Calculated properties

Formula & Symmetry & System & experiment & Theory & Remark & Result \\
\hline
Be-Ti-V compound Be$_{4}$TiV & F$\bar{4}$3m, no. 216 & (110) plane strained biaxially by +0.8% & - & CHGNet 0.3.0 (machine-learned potential) & - & strain energy E$_{s}$ 1.050 meV/atom; average in-plane normal stress (+ tensile, − compressive) 1.983 GPa \\
Pt-Ni-Al compound PtNiAl$_{2}$ & Pmn2$_{1}$, no. 31 & (100) plane strained biaxially by -2% & - & SevenNet-0 (machine-learned potential) & - & strain energy E$_{s}$ 5.573 meV/atom; average in-plane normal stress (+ tensile, − compressive) -3.274 GPa \\
PdPb2 & I4/mcm & at 0.5 GPa & PdPb2 (I4/mcm) at ambient pressure: volume 22.95 Å³/atom (diffraction) & DFT-PBE & - & atomic volume 24.9 Å3/atom \\
In$_{3}$AsSb$_{2}$ & Imm2, no. 44 & - & - & DFT-PBE & - & maximum first-shell bond length around indium 2.873 angstrom \\
B$_{3}$Al$_{2}$NP$_{4}$ & Cm, no. 8 & - & - & PET-OMAD-S (machine-learned potential) & - & bulk modulus B 99 GPa \\
Sr2ZrSnO6 & P4/mmm & - & - & DFT-PBEsol & - & formation energy from the elements -2.85 eV/atom \\
GeS (germanium monosulfide) & - & two-dimensional (2D) nanosheet & - & SevenNet-0 (machine-learned potential) & doubtful: it relaxed to a cell whose proportions differ from the given one's by over 8% & average in-plane Young's modulus Y$_{2D}$ 17.33 N/m \\
Co-Ag-Cu compound CoAgCu & P3m1, no. 156 & - & - & EAM (force field) & - & Hill shear modulus 38.63 GPa; Young's modulus E in the Hill approximation 105.7 GPa; C11 199.2 GPa; C12 105.2 GPa; C13 93.61 GPa; C33 219.0 GPa \\
scandium manganese silicide ScMn$_{2}$Si$_{2}$ & Pbcm, no. 57 & - & - & DFT-PBE & - & lattice constant a 7.536 angstrom; cell length b 7.213 angstrom; lattice parameter c 5.067 angstrom \\
Gd$_{2}$SSe$_{2}$ & P$\bar{6}$m2, no. 187 & - & - & MACE-MPA-0 (machine-learned potential) & - & Hill shear modulus 24.09 GPa; Young's modulus E in the Hill approximation 63.83 GPa; C11 103.1 GPa; C12 66.95 GPa; C13 11.22 GPa; C33 161.1 GPa \\
MnI2 & - & sheet & - & DFT-HSE06 & - & EA 2.98 eV \\
W$_{2}$S$_{3}$Te & P3m1, no. 156 & uniaxially strained by +1% along [1$\bar{1}$00], zero transverse strain & - & DFT (LDA) & - & calculated min. direct gap 0.955 eV \\
Ag-Cu-Al compound AgCu$_{3}$Al & R3m, no. 160 & - & - & DFT-PBE & - & formation energy from the elements 0.00 eV/atom \\
MgZn3O4 & P3m1 & - & - & DFT-PBEsol & without LO-TO splitting & top zone-centre optical mode 587 cm^-1 \\
Ag & Fm-3m & - & density 10.492 g/cm³ (293 K, annealed), a = 4.08 Å (cubic, 300 K) & DFT-PBE & - & theoretical density 10.04 g/cc; lattice constant a 4.147 angstrom; average distance from the Ag site to its 12 nearest neighbors 2.933 angstrom \\
Pb$_{8}$SeTe$_{7}$ & C2/m, no. 12 & uniaxially strained by +1.6% along [010], zero transverse strain & - & DFT (LDA) & - & conduction-band effective mass 0.12 m₀ \\